compound & space group & theory & result & expt. \\
\hline
CsGdZnS3 & Cmcm & r2SCAN+rVV10 shifted to the HSE06 gap & onset of direct absorption at 1 per μm 3.73 eV; computed onset above band gap 0.12 eV; onset of direct absorption at 10 per μm 4.01 eV; direct absorption at 589 nm 0.00 per μm; efficiency of an ideal solar cell 0.5 μm thick by direct absorption 0.4 % & - \\
Cs3TlV2Br9 & C2/m & HSE06 & computed least direct gap 1.66 eV; computed band gap with spin-orbit coupling 0.57 eV & - \\
AgGa2 & P-3m1 & r2SCAN & plasma frequency 8.31 eV; rms Fermi velocity 12.8 ×10⁵ m/s; resistivity times mean free path 9.53 ×10⁻¹⁶ Ω m²; lowest plasma frequency 6.37 eV; highest plasma frequency 9.13 eV; resistivity times mean free path along best axis 8.12 ×10⁻¹⁶ Ω m² & - \\
CaPt7Sb2P2 & I4/mmm & r2SCAN & plasma frequency 3.99 eV; rms Fermi velocity 4.98 ×10⁵ m/s; resistivity times mean free path 18.1 ×10⁻¹⁶ Ω m²; lowest plasma frequency 3.40 eV; highest plasma frequency 4.25 eV; resistivity times mean free path along best axis 15.9 ×10⁻¹⁶ Ω m² & - \\
C9H7N3O & C2/c & r2SCAN+rVV10 & distance to the next valence band 0.00 eV & - \\
Ag2CrF8 & P-1 & HSE06 & computed least direct gap 1.94 eV & - \\
MnGa2Br4Cl4 & C2/m & r2SCAN+U+rVV10 & quadrupole coupling size (Ga) 18.5 MHz; highest NQR line (Ga) 9.89 MHz; field gradient Vzz (Cl) 14.0 ×10²¹ V/m²; field gradient's asymmetry (Cl) 0.76; quadrupole coupling size (Cl) 27.8 MHz; highest NQR line (Cl) 15.1 MHz & - \\
LiPbP & R-3m & r2SCAN+rVV10 shifted to the HSE06 gap & computed onset above band gap 0.56 eV; onset of direct absorption at 10 per μm 1.69 eV; direct absorption at 589 nm 14 per μm; efficiency of an ideal solar cell 0.5 μm thick by direct absorption 7.9 % & - \\
CrPd4Pt & Pmmm & r2SCAN & states at Fermi level with spin-orbit coupling 1.35 per eV per atom & - \\
ordered FeI2.5Br0.5 & P1 & HSE06 & computed band gap 1.9 eV & - \\
SrCoAgP & P4/nmm & r2SCAN & nearest neighbours (Co–P) 2.21 Å; nearest neighbours (Ag–Ag) 2.70 Å; nearest neighbours (Sr–P) 3.13 Å & - \\
Y2BiGaS6 & P21/m & r2SCAN+rVV10 & electron mass within layers 0.50 m_e; electron density of states mass 1.3 m_e; effective density of conduction states at 300 K 3.6e+19 per cm³; distance to the next conduction band 0.09 eV; hole mass 1.9 m_e; hole mass within layers 1.6 m_e & - \\
HoBe3As3 & R-3 & r2SCAN & mean Bader charge (Ho) 1.74 e; mean Bader charge (Be) 1.57 e; mean Bader charge (As) -2.16 e & - \\
TaMn4Ru & F-43m & r2SCAN & states at the Fermi level 0.63 per eV per atom & - \\
NbCo9Al2 & P4/mmm & r2SCAN & plasma frequency 3.87 eV; rms Fermi velocity 3.35 ×10⁵ m/s; resistivity times mean free path 12.2 ×10⁻¹⁶ Ω m²; lowest plasma frequency 2.15 eV; highest plasma frequency 4.49 eV; resistivity times mean free path along best axis 9.43 ×10⁻¹⁶ Ω m² & - \\
LaAg3S3 & R-3 & r2SCAN & volume 23 Å³/atom & - \\
Mg2Pt3Cu & Cmmm & r2SCAN & elastic constant (C11) 232 GPa; elastic constant (C12) 127 GPa; elastic constant (C13) 136 GPa; elastic constant (C22) 241 GPa; elastic constant (C23) 130 GPa; elastic constant (C33) 191 GPa & - \\
Ta3B4 & Immm & r2SCAN & volume 10 Å³/atom & volume 10.30 Å³/atom (diffraction) \\
CuCdCr4O8 & I-4m2 & r2SCAN+U & formation energy -2.0 eV/atom & - \\
K3Mo2Br9 & P63/m & r2SCAN+U+rVV10 & electron density of states mass 2.6 m_e; effective density of conduction states at 300 K 1e+20 per cm³; distance to the next conduction band of its spin 0.00 eV; hole mass 5.5 m_e; hole density of states mass 7.0 m_e; effective density of valence states at 300 K 4.6e+20 per cm³ & - \\
CsFe2Se3 & Cmcm & r2SCAN + spin-orbit coupling & orbital moments (spins along [1 0.03 0], Fe) 0.058 μB; orbital moments (spins along [−0.04 1 0], Fe) 0.056 μB & - \\
Na2Ba2B10O17(OH)2 & C2 & r2SCAN & gap slope with pressure 79.4 meV/GPa; computed gap slope with log volume -6.87 eV; computed least direct gap slope with log volume -6.87 eV; hydrostatic bulk modulus 86.5 GPa & - \\
Hf5GaSb3 & P63/mcm & r2SCAN & elastic constant (C11) 233 GPa; elastic constant (C12) 84.0 GPa; elastic constant (C13) 63.3 GPa; elastic constant (C33) 264 GPa; elastic constant (C44) 62.5 GPa & - \\
CaCu2Sn2 & C2/m & r2SCAN & mean Bader basin volume (Ca) 15.1 Å³; mean Bader basin volume (Cu) 17.2 Å³; mean Bader basin volume (Sn) 28.0 Å³ & - \\